Calculated properties

[hybrid DFT (HSE06)] PHF4 (Pbcm, orthorhombic): calculated E_g (direct) = 9.70 eV
[hybrid DFT (HSE06)] AgAuSiSe3 (Cc): calculated E_g (direct) = 2.22 eV
[hybrid DFT (HSE06)] ordered Sn0.5Ge0.5O2 (Cmmm, orthorhombic): calculated E_g (direct) = 3.05 eV, calculated E_g (with SOC) = 3.05 eV
[hybrid DFT (HSE06)] MgNaCs3Se2I2 (I-4m2, tetragonal): calculated E_g (direct) = 3.72 eV, calculated E_g (with SOC) = 3.57 eV
[hybrid DFT (HSE06)] Y3O4F (C2/c): calculated E_g (direct) = 4.09 eV
[hybrid DFT (HSE06)] Sn4BiPTe4 (Pnma, orthorhombic): calculated E_g (direct) = 0.33 eV
[hybrid DFT (HSE06)] ZnAs2Cl2 (R-3m, rhombohedral): calculated E_g (direct) = 2.65 eV
[hybrid DFT (HSE06)] Li2I3 (C2/m, monoclinic): calculated E_g (direct) = 2.88 eV
[DFT (r2SCAN)] ordered KIn0.5Ga0.5S2 (C2/c, monoclinic): calculated E_g (direct) = 2.83 eV
[DFT (r2SCAN)] FeSb2 (Pnnm, orthorhombic), no spin: calculated E_g (direct) = 0.41 eV [measured: FeSb2 (marcasite, Pnnm): smallest direct gap = 0.13 eV (optical conductivity)]
[hybrid DFT (HSE06)] BaPdF4 (P42/mmc): calculated E_g (direct) = 2.84 eV, calculated E_g (with SOC) = 2.84 eV
[hybrid DFT (HSE06)] BeSiP2 (P-4m2): calculated E_g (direct) = 1.71 eV
[hybrid DFT (HSE06)] BaSr2Ge3O9 (P-1): calculated E_g (direct) = 5.13 eV, density = 4.78 g/cm³, formation energy ΔE_cp relative to the most competing phases = -5 meV atom⁻¹
[hybrid DFT (HSE06)] InLaP2S6 (P21, monoclinic): calculated E_g (direct) = 2.54 eV, calculated E_g (with SOC) = 2.37 eV
[hybrid DFT (HSE06)] CdSe2 (Pnnm, orthorhombic): calculated E_g (direct) = 1.26 eV
[hybrid DFT (HSE06)] NaLaO2 (I41/amd): calculated E_g (direct) = 4.74 eV, calculated E_g (with SOC) = 4.63 eV